Simulation summary

FeB-type hafnium monosilicide, (100) surface plane, thickness t = 6.8 Å by GGA-PBEsol → mean nearest-neighbor separation 2.522 Å, height difference between the highest and lowest nuclei in the film 5.195 Å, smallest interatomic separation 2.414 Å
TiGeSb in P4/nmm, #129 by GGA-PBEsol → DOS within ~0.2 eV of E_F 0.443 states/eV per atom
hexagonal close-packed palladium by GGA-PBEsol → atomic volume 15 A^3/atom [experimental value: Pd (Fm-3m): volume = 14.71 Å³/atom (diffraction)]
Pt4S4TeSe3, 2D sheet by r²SCAN → calculated largest energy gap near the Fermi level 1.521 eV, calculated ε(lowest unoccupied) − ε(highest occupied) 1.521 eV
calcium cyanamide in R-3m, #166, neutral calcium interstitial, relative to the pure elements, supercell of 32 atoms by r²SCAN → E_form 2.2 eV
Hf2TeSe3 in P-3m1, sheet, 1 layer by r2SCAN+rVV10 → VBM depth below vacuum 5.3 eV
In2TeSe in R3m, #160, 2D sheet, 3 ML by HSE06@PBE (remark: doubtful) → VBM depth below vacuum 5.1 eV
TiSiC2 in P3m1, #156, (11-20) surface plane, thickness t = 6.4 Å by PET-OMAD-S+D3(BJ) (machine-learned potential) → surface energy σ 2.6 J m-2